Computed values

| Crystal | Space group | Functional | Isotropic modulus of rigidity [GPa] | Effective isotropic Young modulus Y [GPa] | Polycrystalline Poisson's ratio ν | C11 [GPa] | C12 [GPa] | C13 [GPa] | expt. |
|---|---|---|---|---|---|---|---|---|---|
| BaV6O11 | P6_3/mmc | r2SCAN | 94.4 | 245 | 0.298 | 351 | 172 | 125 | - |
| Mn3Al2Si3O12 | Ia-3d | r2SCAN+U | 95.0 | 242 | 0.274 | 309 | 113 | 113 | shear modulus 96.3 GPa (Brillouin scattering), Poisson's ratio 0.274 (garnet, single crystal, 298 K, Hill average of single-crystal constants, resonance), C11 309.5 GPa (spessartite, garnet, single crystal, 298 K, 95 mol% spessartite), C12 113.5 GPa (spessartite, garnet, single crystal, 298 K, 95 mol% spessartite) |